DFT results

r²SCAN gives Li4ZrTiN4 (P-3m1, No. 164) a cell volume per atom of 9 A^3/atom.
r2SCAN+rVV10 gives Zr3Zn3O (Fd-3m) a cell volume per atom of 16 A^3/atom.
r²SCAN gives Hf3Zr3N (Fd-3m, No. 227) a cell volume per atom of 19 A^3/atom.
r2SCAN+rVV10 predicts that CrNb3Se10 (Cm) has a cell volume per atom of 22 A^3/atom.
HSE predicts that Zr5Ti7O24 (Pc, No. 7) has a cell volume per atom of 11 A^3/atom.
r²SCAN gives ScHf7O16 (Fm-3m, No. 225) a cell volume per atom of 11 A^3/atom.
r²SCAN predicts that Sr4Sn11WO16 (P1, No. 1) has a cell volume per atom of 19 A^3/atom.
GGA-PBEsol predicts that Mo2Ga2C (P63/mmc, No. 194) has a cell volume per atom of 14 A^3/atom.
r2SCAN+rVV10 predicts that KNb4Sb5O18 (Cm, No. 8) has a cell volume per atom of 14 A^3/atom.
r2SCAN+rVV10 predicts that GdIrSb (Pnma, No. 62) has a cell volume per atom of 21 A^3/atom.
r2SCANh predicts that chalcopyrite CdSnAs2 has a cell volume per atom of 28 A^3/atom.
r2SCAN+rVV10 predicts that K4CdCl6 (R-3c) has a cell volume per atom of 28 A^3/atom. When it is measured, the volume is 28.41 Å³/atom (diffraction).